formula, space group, observed, theory, unscreened plasma frequency [eV], root-mean-square Fermi velocity [×10⁵ m/s], electrical resistivity times electron MFP [×10⁻¹⁶ Ω m²], minimum plasma energy ħω_p [eV], maximum plasma frequency [eV], resistivity × MFP along the best axis [×10⁻¹⁶ Ω m²]
Zn4NbTi, "Pmmm, #47", -, r²SCAN, 2.92, 3.12, 18.8, 2.17, 3.97, 10.9
Ag3La2, "I4/mmm, #139", -, r²SCAN, 3.67, 4.06, 16.4, 3.16, 3.90, 14.6
RhCa2, "I4/mmm, #139", -, r2SCAN+rVV10, 4.92, 7.14, 14.9, 4.88, 4.94, 14.6
La2ZnGa10, I4/mmm, -, r²SCAN, 4.63, 7.70, 20.4, 1.86, 5.51, 14.8
Ni, P63/mmc, "Ni (Fm-3m): plasma energy = 4.9 eV, product of resistivity and mean free path = 18.3 10⁻¹⁶ Ω m² (film, 295 K, by Fuchs' model, Fuchs-Sondheimer fit of resistivity against thickness)", r²SCAN, 6.82, 3.75, 5.51, 6.43, 7.00, 5.26
ordered Hf0.5Ti0.5P, "P-6m2, #187", -, r²SCAN, 2.75, 3.70, 26.0, 2.02, 3.05, 22.3
Ba3Pd2As3, Cmcm, -, r2SCAN+rVV10, 1.96, 3.91, 53.5, 0.47, 3.01, 24.0
Zr2NbRu, P4/mmm, -, r²SCAN, 5.45, 4.88, 8.52, 4.02, 6.04, 6.93
CrCu4Se4, "I-42m, #121", -, r²SCAN, 1.64, 2.54, 47.9, 1.53, 1.69, 44.5
ZrUCsTe5, "Pmma, #51", -, r2SCAN+rVV10, 2.27, 4.89, 64.0, 0.13, 3.83, 25.6
Mn2NdSi2, "I4/mmm, #139", -, r²SCAN, 2.46, 2.57, 21.4, 2.22, 2.88, 16.1
Ti4AlSnC2, P-6m2, -, r²SCAN, 3.82, 4.79, 16.6, 2.79, 4.24, 13.4